{"compound": "ZrCuPb2", "space_group": "P4/nmm", "method": "PBE", "mean density of states in a window of roughly ±0.2 eV centred on EF [states/eV per atom]": 0.499}
{"compound": "ZrGeSi2O8", "space_group": "P3m1", "method": "PBE", "calculated minimum vertical band gap [eV]": 3.918}
{"compound": "RuNi3Ge3Si", "space_group": "Pm", "system": "-1.2% biaxial strain in the (001) plane", "method": "SevenNet-0 (machine-learned potential)", "remark": "doubtful: it relaxed to a cell whose proportions differ from the given one's by over 8%", "ΔE vs. the undeformed cell [meV atom⁻¹]": 1.505, "⟨σ∥⟩ (tension positive) [GPa]": -1.465}
{"compound": "rutile VO2", "space_group": "P42/mnm", "system": "-1% uniaxial strain along [100]", "method": "PBEsol", "mean density of states in a window of roughly ±0.2 eV centred on EF [states/eV per atom]": 0.501, "degree of spin polarisation around EF [%]": 84.07, "max. atomic spin moment ms [μB]": 0.802, "ΔE vs. the undeformed cell [meV atom⁻¹]": 0.435, "uniaxial normal stress (compression negative) [GPa]": -1.418}
{"compound": "SrMg2CO", "space_group": "P3m1", "system": "-2.4% biaxial strain in the (10-10) plane", "method": "SevenNet-0 (machine-learned potential)", "remark": "without LO-TO splitting", "highest Γ-point phonon frequency [cm⁻¹]": 556}
{"compound": "GeSc2Se2Te2", "space_group": "Imm2", "system": "-3% biaxial strain in the (001) plane", "method": "PET-MAD-S 1.6+D3(BJ) (machine-learned potential)", "ΔE vs. the undeformed cell [meV atom⁻¹]": 23.11, "⟨σ∥⟩ (tension positive) [GPa]": -4.986}
{"compound": "ScAlN2", "space_group": "R-3m", "method": "B3LYP", "calculated electronic band gap [eV]": 2.4}
{"compound": "ZrTaGe2", "space_group": "Pmm2", "system": "on the lattice of TiTaGe2", "method": "LDA", "mean density of states in a window of roughly ±0.2 eV centred on EF [states/eV per atom]": 0.444, "mean carrier speed at the Fermi energy [10⁵ m/s]": 6.013}
{"compound": "Fe2CoPd", "space_group": "P4/mmm", "system": "-1.5% biaxial strain in the (001) plane", "method": "PBEsol", "net spin moment [μB/atom]": 1.9}
{"compound": "TiCo6Ge3Si3", "space_group": "P3m1", "system": "-1% biaxial strain in the (0001) plane", "method": "PBEsol", "net spin moment [μB/atom]": 0.0}
{"compound": "Ba2AgSb", "space_group": "Fm-3m", "system": "+2.25% shear strain between [110] and [001]", "method": "PET-OMat-S (machine-learned potential)", "remark": "without LO-TO splitting", "highest Γ-point phonon frequency [cm⁻¹]": 91}
{"compound": "cubic elpasolite Rb2KVF6", "method": "PBEsol", "density ρ [g/cm3]": 3.600, "mean NN distance [Å]": 2.231, "unit-cell edge length a [Å]": 8.845, "V-site bond length averaged over the 6 nearest neighbours [Å]": 1.935, "experiment": "density = 3.59 g/cm³ (elpasolite, powder), a = 8.855 Å (diffraction)"}
{"compound": "MnZn4S5", "space_group": "P63mc", "method": "PBE", "net spin moment [μB/atom]": 0.5}
{"compound": "PbSi5C3Ge3", "space_group": "P3m1", "method": "revPBE", "mean density of states in a window of roughly ±0.4 eV centred on EF [states/eV per atom]": 0.268}
{"compound": "Sc2InN3", "space_group": "P-3m1", "method": "PBE", "electron band mass [m_e]": 0.52}
{"compound": "IrInAs", "space_group": "F-43m", "method": "r2SCAN", "enthalpy of formation [eV/atom]": -0.1}
{"compound": "MoReS4", "space_group": "P-6m2", "method": "rev-vdW-DF2", "cell volume per atom [Å³ per atom]": 18}
{"compound": "Se", "space_group": "P3121", "system": "+1% uniaxial strain along [0001]", "method": "PBE+D3(BJ)", "electron band mass [m_e]": 0.09}
{"compound": "K2TaNbO6", "space_group": "P4/mmm", "system": "+3% shear strain between [110] and [001]", "method": "r²SCAN+rVV10", "calculated electronic band gap [eV]": 1.9, "experiment": "unstrained KTa0.5Nb0.5O3 (alloy): band gap = 3.6 eV"}
{"compound": "In2GaAl3N6", "space_group": "Cm", "system": "+1.6% uniaxial strain along [010]", "method": "PBE0@PBE", "calculated electronic band gap [eV]": 3.2}
{"compound": "ScSr2VO6", "space_group": "P4/mmm", "method": "PET-OMat-S (machine-learned potential)", "bulk elastic modulus [GPa]": 141}
{"compound": "ZnO", "method": "HSE06@PBE", "calculated minimum vertical band gap [eV]": 2.581, "experiment": "band gap = 3.2 eV (wurtzite)"}
{"compound": "MgZn2Se3", "space_group": "P3m1", "method": "MACE-MPA-0 (machine-learned potential)", "elastic modulus C44 [GPa]": 18.24}
{"compound": "Ag2Cu2PF", "space_group": "P4mm", "system": "at 5 GPa", "method": "LDA", "cell volume per atom [Å³ per atom]": 13}
{"compound": "FeSe", "system": "freestanding sheet", "method": "MACE-MPA-0 (machine-learned potential)", "remark": "without LO-TO splitting", "highest Γ-point phonon frequency [cm⁻¹]": 278}
{"compound": "Ga5AlN6", "space_group": "Cm", "system": "+1.6% biaxial strain in the (010) plane", "method": "PBEsol", "cell volume per atom [Å³ per atom]": 11}
{"compound": "NiCdSb3", "space_group": "I4mm", "method": "r2SCAN", "remark": "doubtful", "mean density of states in a window of roughly ±0.2 eV centred on EF [states/eV per atom]": 0.575}
{"compound": "AuScO2", "space_group": "P63/mmc", "method": "revPBE", "electron band mass [m_e]": 0.60}
{"compound": "Zr3TiN2", "space_group": "Imma", "system": "Ima2 order", "method": "WC", "mean density of states in a window of roughly ±0.4 eV centred on EF [states/eV per atom]": 0.536}
{"compound": "ordered Sn0.5Ge0.5Se0.5Te0.5", "space_group": "R3m", "method": "LDA", "enthalpy of formation [eV/atom]": -0.2}
{"compound": "AuSb4", "space_group": "C2/c", "method": "PBEsol", "cell volume per atom [Å³ per atom]": 26}
{"compound": "Ba2TiSnO6", "space_group": "P4/mmm", "system": "at 6 GPa", "method": "PBE", "volume strain εV [%]": -3.644}